CuAu2TaSe4 (space group P-42m, no. 111); DD-r²SCANH with spin-orbit coupling; calculated energy band gap: 1.62 eV
Na3BiO4 (space group P2/c); DFT-HSE06; calculated energy band gap: 2.58 eV; vs measured: band gap = 2.61 eV (monoclinic, powder)
Cu2S (space group C2/c, no. 15); DFT-HSE06; calculated energy band gap: 0.81 eV; vs measured: Cu2S (phase not stated): band gap = 1.2 eV
AsSeI (space group P21/c); DFT-HSE06; calculated energy band gap: 2.12 eV
Nd2Zn4Ga2As7 (space group P-3m1, no. 164); DFT-r2SCAN (remark: 4f levels left out); calculated energy band gap: 0.00 eV
K2FeIO6 (space group R-3m, no. 166); DFT-HSE06; calculated energy band gap: 2.92 eV
Sr2InTaO6 (space group Fm-3m, no. 225); DFT-HSE06; calculated energy band gap: 5.98 eV; vs measured: Sr2InTaO6 (P21/c): band gap = 3.84 eV (powder, diffuse reflectance)
CsH4BO4 (space group C2); r²SCAN+rVV10; calculated energy band gap: 4.88 eV
NaPt2PbSb (space group P4/nmm, no. 129); DFT-r2SCAN; calculated energy band gap: 0.00 eV
GaVF3 (space group R3m, no. 160); r²SCAN+U; calculated energy band gap: 1.76 eV
LiI (space group Pnma, no. 62); DFT-PBE; calculated energy band gap: 4.32 eV; vs measured: LiI (rock salt, Fm-3m): band gap = 6.1 eV (mostly low-temperature values)
elpasolite Cs2NaYBr6; G0W0 with spin-orbit coupling; calculated energy band gap: 7.07 eV